First-principles data

Measurements on N2 (Pa-3) find an optical gap of 8.5 eV (film, 6 K, VUV absorption). DD-RSH-CAM gives α-N in Pa-3 (-1.2% strain applied along the [110] axis) a calculated min. direct gap of 15.10 eV.

r2SCAN meta-GGA gives Na2AgTl3S6 in C2/m (+1.5% biaxial strain in the (001) plane) a calculated min. direct gap of 0.412 eV.

HSE06 hybrid DFT gives SrNbO3 in P6_3mc (15 GPa) (remark: doubtful) a calculated min. direct gap of 1.656 eV.

HSE06+D3 gives C2H4N2Te2 in P2_1/c a calculated min. direct gap of 1.918 eV.

Experiment gives unstrained KBr (Fm-3m) a band gap of 7.4 eV. GW (G₀W₀@r2SCAN) predicts that rock-salt KBr in Fm-3m (+3% uniaxial strain along [111]) has a calculated min. direct gap of 7.300 eV.

DD-r2SCANH predicts that Mg3Sn2ZnO6 in P4mm has a calculated min. direct gap of 3.634 eV.

Experiment gives CdS (F-43m) a band gap of 2.41 eV (cubic). HSE06 hybrid DFT predicts that zinc-blende CdS in F-43m has a calculated min. direct gap of 2.192 eV.

GLLB-SC predicts that SnTeS4 in P2/m (+3% shear strain between [100] and [010]) has a calculated min. direct gap of 1.767 eV.

mTASK predicts that KVCl6 in F-43m (+1% strain applied along the [111] axis) (remark: doubtful: the differences between the cells may be largely numerical noise or rounding) has a calculated min. direct gap of 1.619 eV.

HSE06 hybrid DFT predicts that Sr2Sc2O5 in P4/mmm (at the lattice parameters of Sr2Lu2O5) has a calculated min. direct gap of 3.391 eV.

Experiment gives BaSnO3 (Pm-3m) at ambient pressure a smallest direct gap of 3.5 eV (single crystal, onset of direct absorption, approximate, ellipsometry). HSE06 hybrid DFT gives BaSnO3 in R-3 (5 GPa) a calculated min. direct gap of 5.124 eV.

GGA-PBEsol predicts that NaAlSe2 in P-3m1 has a calculated min. direct gap of 2.205 eV.